First-principles data

With DD-r2SCANH with spin-orbit coupling, we obtain for K2BaSnTe4 [I-42m] a computed band gap of 1.97 eV.
With DFT (PBEsol), we obtain for LiOsPt2 [P-6m2] a resistivity at 300 K of 10.3 μΩ cm.
Calculations on Ni4PdGaAs [P4/mmm] with PBEsol with the coupling to phonons yield a Sommerfeld coefficient γ of 2.57 mJ/(mol K²).
Calculations on BaZnSb8 [P4/nmm] with DFT (PBEsol) yield a magnetic moment of 0.00 μB/atom.
With r2SCAN meta-GGA, we obtain for In2TaMoS4 [P-6m2] a width of the clear window above the lowest plasmon of 0.00 eV, a width of the hyperbolic range of photon energy of 0.30 eV, a chroma C* of 14, a lightness L* of 64, a redness a* of -2 and a yellowness b* of -14.
Calculations on RbYCdSe3 [Cmcm] with r2SCAN with independent particles and HSE06's gap, at 589 nm yield a birefringence at 589 nm, if that lies below the direct gap of 0.164 and a refractive index at 589 nm, if that lies below the direct gap of 2.44.
With HSE06 hybrid DFT, we obtain for KCu3S2 [P-6m2] a volume of 20.0 Å³/atom. In experiments on KCu3S2 (C2/m), the volume is 18.23 Å³/atom (diffraction).
Calculations on Sr2(C2HO4)2(C2O4)·2H2O [P2_1/c] with r2SCAN meta-GGA yield a volume of 10.9 Å³/atom. As measured, it has a volume of 10.95 Å³/atom (diffraction).
With r2SCAN, for one domain at 0 K, we obtain for La3CuGeS7 [P6_3] a size of the longitudinal piezoelectric coefficient d along c of 14.0 pC/N.
With DD-r2SCANH with spin-orbit coupling, we obtain for Na3AlSb2 [Ibam] an excess of the least direct gap over the band gap by DD-r2SCANH of 0.38 eV.
With r2SCAN meta-GGA, we obtain for Ba2RhGe [Amm2] a volume of 31.7 Å³/atom.
With DFT (PBE), we obtain for SrCu2SiSe4 [I222] a computed least direct gap of 0.46 eV.
With r2SCAN+rVV10, we obtain for half-Heusler ZrIrAs a magnetic moment of 0.00 μB/atom.
Calculations on Mg6GeN2Se [P4/mmm] with HSE06 hybrid DFT yield a magnetic moment of 0.00 μB/atom.
With r2SCAN meta-GGA, we obtain for Tl2BaW2O8 [R-3m] a volume of 18.2 Å³/atom.
With r2SCAN, for the best-conducting or the mean polarisation, we obtain for Mg6PtAl2 [P-62m] an energy of the lowest plasmon for the best-conducting or the mean polarisation of 12.05 eV.